Simulation summary

Within r²SCAN, GdAlO3 perovskite [Pnma] is found to have a bulk elastic modulus of 203 GPa. In experiments on it, the bulk modulus is 191 GPa (orthorhombic perovskite, single crystal, single-crystal XRD).
VPd2O6 [P42/mnm, no. 136] was studied in r²SCAN, where its bulk elastic modulus equals 234 GPa.
SnSi23O48 [Cmmm, no. 65] was studied in r²SCAN, where its bulk elastic modulus equals 303 GPa.
TiNiSi-type SnPtLa [Pnma, no. 62] was studied in r²SCAN, where its bulk elastic modulus equals 99 GPa.
Within r²SCAN, ZrGeAs [P4/nmm, no. 129] is found to have a bulk elastic modulus of 118 GPa.
Within r²SCAN, beta-Rb2C2O4 is found to have a bulk elastic modulus of 32 GPa.
Within r2SCAN+rVV10, La3Sr2BaTe6 [P4/mmm, no. 123] is found to have a bulk elastic modulus of 47 GPa.
Within r²SCAN, Sc8C3N [R-3m, no. 166] is found to have a bulk elastic modulus of 94 GPa.
Within r2SCAN+rVV10, SrCaS2O8 [Amm2, no. 38] is found to have a bulk elastic modulus of 66 GPa.
Mg2Zn3As2Te2 [P-421m] was studied in r2SCAN+rVV10, where its bulk elastic modulus equals 52 GPa.
Pt2Co [C2/m, no. 12] was studied in r²SCAN, where its bulk elastic modulus equals 238 GPa.
Sc3As [Pnma, no. 62] was studied in r²SCAN, where its bulk elastic modulus equals 74 GPa.
Within r²SCAN, cubic SrTiO3 [Pm-3m] is found to have a bulk elastic modulus of 190 GPa. Measurements on it find a bulk modulus of 178.7 GPa (perovskite, isothermal).
V2Cr3Fe3Li4O16 [P-1, no. 2] was studied in r2SCAN+U, where its bulk elastic modulus equals 122 GPa.
Al2BiSb [I-42d] was studied in r2SCAN+rVV10, where its bulk elastic modulus equals 52 GPa.
Cd4Te3Se [Pmm2] was studied in r2SCAN+rVV10, where its bulk elastic modulus equals 45 GPa.